Calculated properties

CuF (P3121) was studied in DFT-r2SCAN, where its magnetic moment per atom equals 0.00 μB/atom.

Within PBE bands corrected to HSE06 with PBE electron-phonon scattering, in an energy-diffusion equation, 10 µm thick 2H-C with a doping concentration of 5×10¹⁵ cm⁻³ is found to have a field strength for an electron impact ionisation rate of 10⁴ per cm of 6.77 MV/cm.

Within DFT-PBE, hexagonal BaRh(10-10) surface (No. 194) is found to have a specific surface energy of 0.52 J/m2.

Within DFT-r2SCAN, cubic LaNi(2 1 1) surface (No. 221) (spin-restricted) is found to have a WF of 2.74 eV.

Within r2SCAN+rVV10, orthorhombic HfAsTe (No. 71) is found to have a calculated density of 9.51 g cm⁻³, an energy relative to competing phases of 1 meV/atom, a cohesive energy of 5.02 eV per atom and a Fermi-level density of states of 0.12 per eV per atom.

Hg in Al14Ga20In2N36 was studied in HSE06 configuration-coordinate curves (equal parabolas), with PBE+U band edges corrected to HSE06, where its E_b (hole capture) equals 0.687 eV.

BaSc2Ti3Ru4 (P4/nmm) (no spin) was studied in DFT-r2SCAN, where its ΔH_f equals -0.59 eV per atom.

Li2Nb8Rh7Pt2 (I4/mmm) was studied in DFT-r2SCAN, where its calculated density equals 10.53 g cm⁻³, its energy relative to competing phases equals 39 meV/atom, its cohesive energy equals 5.96 eV per atom and its Fermi-level density of states equals 0.73 per eV per atom.

Within DFT-PBE, MgPt6Ag (Fm-3m) is found to have a ΔH_f of -0.27 eV per atom.

monoclinic lead hydroxychloride (No. 12) was studied in r2SCAN+rVV10, where its volume per atom equals 17.3 A^3/atom. In experiments on it, the volume is 17.49 Å³/atom (diffraction).

Si: the Si(001) surface with 1 C, 1 O and 2 H added, structure 57e422 was studied in our DFT code (PBEsol), where its E_rel (start = 0) equals 0.18 eV.

cubic cesium lithium tungstate (No. 216) was studied in DFT-r2SCAN, where its calculated density equals 4.26 g cm⁻³ and its cohesive energy equals 5.49 eV per atom.

Within our DFT code (r2SCAN), Ga-doped Ge (10^20.18 cm⁻³) grown at 600 °C is found to have a log₁₀ of the free-hole density n_h in cm⁻³ of 20.18 and a solute supersaturation Δμ of -0.404 eV.

HfO2: monoclinic HfO2 with 2 C and 1 N added, and 1 O removed, in charge state +1, structure a8f632 was studied in our DFT code (PBEsol), where its E_rel (start = 0) equals -0.54 eV.

The (011) surface of Ba3PtO (Cmcm) was studied in r2SCAN+rVV10, where its specific surface energy equals 0.45 J/m2.

Within DFT-r2SCAN, ZnS3 (P-421m) is found to have a high-frequency dielectric constant ε_∞ (r2SCAN) of 4.11.

orthorhombic ZrPt (No. 51) was studied in r2SCAN+rVV10, where its ΔH_f equals -1.04 eV per atom. When ZrPt (Cmcm) is measured, the formation enthalpy is -190 kJ/mol.

Within r2SCAN+rVV10, trigonal Yb2Th3(10-12) surface (No. 164) is found to have a specific surface energy of 1.09 J/m2.

double perovskite neodymium magnesium titanate was studied in DFT-r2SCAN, where its K_0 equals 166 GPa.

cubic NaZnAs (No. 216) was studied in r2SCAN+rVV10, where its volume per atom equals 20.1 A^3/atom.

Within r2SCAN+rVV10, tetragonal LaZrBi (No. 139) is found to have a volume per atom of 29.1 A^3/atom.

Within VASP (PBEsol), L12-structured Rh3Ta with the Ta-richness parameter set to 0.8 is found to have a surface energy (mean) of 2.82 J/m2, a spread in work function of 402 meV and an average of the surface stress of 2.01 N/m.

cubic Zr2ReTc(3 3 1) surface (No. 225) was studied in r2SCAN+rVV10, where its specific surface energy equals 2.84 J/m2.

Within DFT-r2SCAN, interstitial He in Ti3Al (P63/mmc) is found to have a binding energy of a single interstitial He atom of -3.24 eV, a V(host + one He atom) − V(host) of 4.5 Å3 and a difference in total cell magnetic moment (with minus without one interstitial He atom) of 0.00 μB.